Calculated properties

Formula & Space group & Case & Method & Result & experimental value \\
\hline
tetragonal HfTiC$_2$ (1 1 0) & P4/mmm, tetragonal & 4.5 Å film & DFT (PBEsol) & work function 3.51 eV & - \\
tetragonal gallium phosphate (1 0 0) & I-4, tetragonal & 10.0 Å film & DFT-LDA & calculated band gap 3.01 eV & bulk GaPO4 (P3121): band gap = 7.1 eV \\
trigonal TaWS$_3$Se & P3m1, trigonal & - & DFT-LDA & density of states within about 0.4 eV of the Fermi level 0.339 states/eV per atom & - \\
hexagonal GaI$_3$O$_9$ & P6$_3$, hexagonal & - & r2SCAN+D3(BJ)-ATM & volume 14.5 Å³ per atom & volume = 14.56 Å³/atom (290 K, diffraction) \\
orthorhombic HfPtSi & Pnma, orthorhombic & neutral Si antisite on the Pt site, 24-atom cell & PW91 & calculated gap between filled and empty levels 0.000 eV & - \\
Pb3Cd2Se5 & C2/m & (010) surface, 9.0 Å film & DFT-LDA & electron affinity 4.02 eV & - \\
orthorhombic Ti$_2$SiGe & Pmmm, orthorhombic & Zn dopant on a Si site, 1 in 8 & DFT-LDA & density of states within about 0.4 eV of the Fermi level 0.630 states/eV per atom & - \\
monoclinic WMo$_2$Ge$_4$Si$_2$ (0 0 1) & C2/m, monoclinic & 12.5 Å film & DFT (PBEsol) & surface energy 1.67 J/m² & - \\
orthorhombic Mg$_2$Cd$_2$SnSiO$_8$ & Imm2, orthorhombic & - & DFT (PBEsol) & calculated band gap 1.32 eV & - \\
rhombohedral InGaPSb (11-20) & R3m, rhombohedral & 8.6 Å film & DFT (PBE) & mean distance to the nearest neighbour 2.533 Å; distance between the film's outermost nuclei 7.737 Å; shortest distance between two atoms 2.398 Å & - \\
tetragonal TiTaVC$_3$ & I4mm, tetragonal & - & r2SCAN meta-GGA & volume 10.2 Å³ per atom & - \\
half-Heusler NiMnSb (1 1 0) & F-43m, cubic & 4.2 Å film & DFT (PBE) & net moment 1.34 μB per atom & - \\
Sb4Se3Te3 & Cm & - & r2SCAN+D3(BJ) & volume 30.0 Å³ per atom & - \\
WMo & Cmmm & Nb substituting for Mo, 25% Nb & rSCAN & density of states within about 0.4 eV of the Fermi level 0.460 states/eV per atom & - \\
rock-salt YN & Fm-3m & (001) surface, 7.3 Å film & HSE06@PBE & ionization potential 3.89 eV & - \\
hexagonal tantalum nitride (10-10) & P6$_3$/mmc, hexagonal & 7.5 Å film & PET-OMat-S (machine-learned potential) & surface energy 1.68 J/m² & - \\